Computed values

zinc-blende NbN was studied in DFT-PBE, where its bulk modulus equals 227 GPa. As measured, NbN (hexagonal epsilon-NbN, P63/mmc) has a bulk modulus of 373.3 GPa (ceramic, 300 K, ultrasonic interferometry).

A sheet of MoSTe (+1% biaxial strain in its plane) was studied in DFT-PBE (remark: without LO-TO splitting), where its maximum zone-center phonon frequency (no LO-TO splitting) equals 398 cm⁻¹.

SrHfS3 (P3m1) was studied in DFT-PBE, where its formation energy equals -1.64 eV atom⁻¹.

GaAlO3 (Pmn2_1) ((001) in-plane biaxial strain of -0.5%) was studied in DFT-PBE, where its volume equals 13.7 Å3/atom.

Within PET-OMat-S (machine-learned potential), CoNbMo2O10 (P4mm) (remark: without LO-TO splitting) is found to have a maximum zone-center phonon frequency (no LO-TO splitting) of 930 cm⁻¹.

Within GW (G0W0@PBE), ZrPCl (P3m1) (+2.4% biaxial strain in (0001), no Poisson relaxation) is found to have a calculated Eg^dir of 2.715 eV.

ordered GaP0.25As0.5Sb0.25 (I-42m) was studied in PET-OMAD-S (machine-learned potential), where its formation energy equals -0.27 eV atom⁻¹.

Within DFT (LDA), ordered InSe0.5S0.5 (P-6m2) is found to have a calculated bandgap of 0.33 eV.

SrSbP (P4/nmm) ((001) in-plane biaxial strain of +0.8%) was studied in PBE+D3, where its volume equals 29.5 Å3/atom.

Within SCAN, Pb3SnSeTe3 (P4/mmm) is found to have a calculated bandgap of 0.00 eV.

Within DFT-PBEsol, WCoNiPdSi8 (R3m) is found to have an electronic density of states near the Fermi level (within about 0.4 eV) of 0.304 states/eV per atom.

Within rev-vdW-DF2, Ti (Fm-3m) is found to have a stiffness matrix element C44 of 55.71 GPa.

Sn3SiGe4 (P3m1) was studied in GFN1-xTB (tight binding), where its volume equals 27.3 Å3/atom.

Within DFT-PBE, TaCo4Al (P-3m1) (spins ferromagnetic) is found to have a lattice parameter a of 4.720 Å, a cell length c of 7.617 Å, a ρ of 10.03 g/cm^3 and an average nearest-neighbor distance of 2.441 Å.

Within LAK, ordered Ga0.5Al0.5P0.25Sb0.75 (R3m) (remark: doubtful: it includes the strain energy of another functional's geometry) is found to have a formation energy of -0.27 eV atom⁻¹.

Within DFT-PBEsol, ordered Hf0.4Ti0.6N (R-3m) is found to have an electronic density of states near the Fermi level (within about 0.2 eV) of 0.409 states/eV per atom.

Re3S4Cl (P-1) ((001) in-plane biaxial strain of -1.5%) was studied in PBE+D3(BJ), where its hole eff. mass (directional harmonic avg.) equals 0.676 m_e, its strain energy equals 4.504 meV/atom and its mean in-plane normal stress in the tension-positive convention equals -2.407 GPa.

B2 InBi was studied in DFT-PBE, where its calculated bandgap equals 0.00 eV.

Cd3CuSn2O8 (Pm) was studied in DFT-PBEsol, where its total magnetic moment per atom equals 0.07 μB per atom.

Within DFT-PBEsol, Mg3CdZn2O6 (Cm) is found to have an electron effective mass m* of 0.24 m_e.

Mg4Zn3O7 (R-3m) ((0001) in-plane biaxial strain of +1.2%) was studied in rigid-ion Morse (force field), where its volume equals 9.5 Å3/atom.

Within PBE+D3(BJ), Ga4Al4N7As (Pm) (+1.6% uniaxial strain parallel to [100]) is found to have an electronic density of states near the Fermi level (within about 0.4 eV) of 0.055 states/eV per atom.

NbZn2 (Fd-3m) was studied in DFT-PBEsol (remark: without LO-TO splitting), where its maximum zone-center phonon frequency (no LO-TO splitting) equals 341 cm⁻¹.

Within DFT-PBEsol, HfNb7N8 (Pmmm) is found to have a formation energy of -1.31 eV atom⁻¹.